At the r²SCAN level, the Mn-Cu-Be compound Mn2CuBe6 (space group P-3m1) shows a largest atomic moment of 3.34 μB, a magnetisation of 0.00 T, a size of the spin polarisation at Fermi level of 0.0 % and a lead of parallel spins over the best other order of -53 meV per magnetic atom.
According to r²SCAN, TiMo (space group Fd-3m) has a magnetic moment of 0.51 μB per atom.
At the r²SCAN level, the lithium palladium iridium fluoride LiPdIrF6 (space group P-31c) shows a density of 6.44 g/cm³, an energy above competing phases of 12 meV/atom and a cohesive energy of 3.90 eV/atom.
According to r²SCAN, rhombohedral lanthanum oxide fluoride has a magnetic moment of 0.00 μB per atom.
At the r²SCAN level, the zinc manganese sulfide ZnMnS2 (space group I-42d) shows a volume of 20.4 Å³ per atom.
According to r²SCAN+rVV10, the bismuth indium telluride BiIn2Te2 (space group R-3m) has a bulk modulus of 23 GPa.
At the HSE level, the silver fluoride Ag3F8 (space group P-1) shows a largest atomic moment of 0.62 μB, a magnetisation of 0.06 T and a lead of parallel spins over the best other order of 0.0 meV per magnetic atom.
According to HSE, the calcium cadmium oxide CaCdO2 (space group Pmmn) has a formation energy of -2.03 eV per atom.
At the r²SCAN+D4 level, Hg2AgXe2I5 (space group P1) shows a magnetic moment of 0.00 μB per atom.
At the r²SCAN+D4 level, orthorhombic BiSbSe3 (space group Pnma) shows a formation energy of -0.36 eV per atom.
At the r²SCAN+rVV10 level, Bi3O4HS (space group C2/m) shows a density of 8.72 g/cm³, an energy above competing phases of 7 meV/atom and a cohesive energy of 3.88 eV/atom.
At the HSE level, Ac3AgSnS7 (space group P21) shows a magnetic moment of 0.00 μB per atom.
According to HSEsol, TiCs2I2Br4 (space group I4/mmm) has a calculated band gap of 2.15 eV. Experiment gives TiCs2I2Br4 (alloy, Fm-3m) an optical gap of 1.13 eV (indirect optical onset).
According to r²SCAN, the lithium gold carbide Li3AuC4 (space group R32) has an electronic permittivity by r2SCAN of 4.32.
At the G0W0 from r²SCAN level, Rb2S3 (space group Cmc21) shows a calculated excess of the least direct gap over the band gap by G0W0, before the exciton of 0.05 eV.
At the GGA-PBE level, FeCo2B (space group I-4) shows a magnetic moment of 1.11 μB per atom.